revTPSS gives CuZnSn$_4$O$_{10}$ (space group Amm2, No. 38) an electron effective mass of 0.23 mₑ. mBJ predicts that BiAlO$_3$ (space group R3m, No. 160) (ε$_{biax}$ = +3% in the (0001) plane) has a theoretical bandgap of 3.87 eV. revPBE predicts that MnPt$_2$Al (space group Fm-3m, No. 225) has a DOS within ~0.2 eV of E$_F$ of 0.484 states/eV per atom, a mean magnitude of the group velocity on the Fermi surface of 6.676 10⁵ m/s, a spin polarisation of the electronic states near the Fermi level of -16.09 % and a largest atomic spin magnetic moment of 3.694 μB. PBEsol gives Pb$_3$ZrTi$_2$O$_9$ (space group Cmmm, No. 65) a ΔE$_f$ of -2.44 eV per atom. mBJ predicts that Sr2TiPbO6 (space group Amm2) has a hole eff. mass (directional harmonic avg.) of 0.696 mₑ. PET-OMat-S (machine-learned potential) predicts that Fe$_7$Ni (space group C2/m, No. 12) (+1.6% [100] uniaxial strain, lateral dimensions fixed) has an energy relative to the unstrained structure of 2.504 meV/atom and an axial stress under uniaxial loading (tensile positive) of 4.283 GPa. PBE gives tricobalt boride (space group P-3m1, No. 164) (remark: doubtful) a DOS within ~0.2 eV of E$_F$ of 0.948 states/eV per atom. r²SCAN gives CuZnSe$_2$ (space group R3m, No. 160) (ε$_{biax}$ = +1% in the (0001) plane) a DOS within ~0.2 eV of E$_F$ of 0.499 states/eV per atom, a mean magnitude of the group velocity on the Fermi surface of 4.435 10⁵ m/s, an energy relative to the unstrained structure of 1.628 meV/atom and an average in-plane stress (tensile positive) of 1.238 GPa. PBEsol gives Hg$_2$AsI (space group R3m, No. 160) a density ρ of 7.491 g/cm³, a mean NN distance of 2.675 Å, a length of lattice vector a of 4.501 Å and a mean first-shell distance at the Hg site of 2.584 Å. PBEsol predicts that Be2SeSO2 (space group R3m) has a ΔE$_f$ of -0.68 eV per atom. PBE predicts that ordered Na$_{0.5}$K$_{1.5}$S (space group Fd-3m, No. 227) has a theoretical bandgap of 1.95 eV. PBE gives Ga$_3$AlP$_2$As$_2$ (space group Cm, No. 8) (+1.5% axial strain in the [001] direction) (remark: doubtful) a static k value of 13.8. LDA predicts that Sc2Ge2Se5 (space group P-3m1) has a theoretical bandgap of 0.71 eV. GFN1-xTB (tight binding) gives a nanosheet of ZrSSe (biaxial in-plane strain ε = +0.5%) a softest optical mode frequency at q = 0 (negative if unstable) of 118.5 1/cm. MEAM (force field) gives hcp titanium (ε$_{biax}$ = +1.6% in the (0001) plane) an energy relative to the unstrained structure of 5.055 meV/atom and an average in-plane stress (tensile positive) of 2.781 GPa. r²SCAN predicts that MoSnS$_4$ (space group Cmmm, No. 65) (under 1 GPa) has a volume of 20.9 Å^3/atom. PBE+D3(BJ) predicts that HfSnPtSe$_6$ (space group P3m1, No. 156) (+1% axial strain in the [1-100] direction) has a volume of 23.4 Å^3/atom. PBEsol predicts that TiMoCN (space group P3m1, No. 156) has a DOS within ~0.2 eV of E$_F$ of 0.877 states/eV per atom and a mean magnitude of the group velocity on the Fermi surface of 2.595 10⁵ m/s. PBEsol gives ordered Mg$_{0.5}$Zn$_{0.5}$O (space group P3m1, No. 156) (P3m1 ordering, 50% unlike pairs) a length of lattice vector a of 3.267 Å, a c lattice constant of 15.39 Å, a density ρ of 4.260 g/cm³ and a mean NN distance of 1.973 Å. PBEsol gives In2NAs (space group P3m1) (-1% biaxial strain in the (0001) plane) a strain perpendicular to the (0001) plane of 0.696 %. PBE gives Hg$_2$ZnTe$_3$ (space group C2, No. 5) (-0.5% axial strain in the [100] direction) (remark: without LO-TO splitting) a maximum zone-center phonon frequency (no LO-TO splitting) of 184 1/cm. HSE06@PBE gives Ga$_5$AlAs$_6$ (space group Cm, No. 8) (ε$_{biax}$ = +0.5% in the (001) plane) a theoretical bandgap of 1.25 eV. PBEsol gives SnSi$_2$O$_6$ (space group C222, No. 21) a ΔE$_f$ of -2.35 eV per atom. PBEsol predicts that TiSn$_2$Si$_3$O$_{12}$ (space group P2, No. 3) has a theoretical min. direct gap of 3.435 eV. PBE+D4 gives GaAlAsSb (space group P3m1, No. 156) (ε$_{biax}$ = +2% in the (0001) plane) an energy relative to the unstrained structure of 8.508 meV/atom and an average in-plane stress (tensile positive) of 2.636 GPa. PBE gives ordered Ta$_{0.5}$Nb$_{0.5}$C (space group P-6m2, No. 187) a volume of 11.5 Å^3/atom. PBEsol gives a nanosheet of HfZrSn$_2$Se$_8$ (remark: without LO-TO splitting) a maximum zone-center phonon frequency (no LO-TO splitting) of 238 1/cm. r²SCAN predicts that ordered Mg$_{0.75}$Zn$_{0.25}$O (space group P4/mmm, No. 123) has a structural energy difference relative to the R-3m form of -1.48 meV/atom. PBE+D3 predicts that NaSb (space group P6$_3$/mmc, No. 194) (NiAs-type input structure) has a ΔE$_f$ of 0.16 eV per atom. In the lab, NaSb (P21/c) shows a formation enthalpy of -64 kJ/mol (298 K, thermochemical tables). PBE gives AgSn$_2$ (space group P6/mmm, No. 191) (under 6 GPa) a DOS within ~0.2 eV of E$_F$ of 0.388 states/eV per atom. PBEsol gives In6Al2P7As (space group P3m1) (on the lattice of Ga6Al2P7As) a hole eff. mass (directional harmonic avg.) of 0.325 mₑ. PBEsol gives HfWCGe (space group R3m, No. 160) a volume of 14.3 Å^3/atom.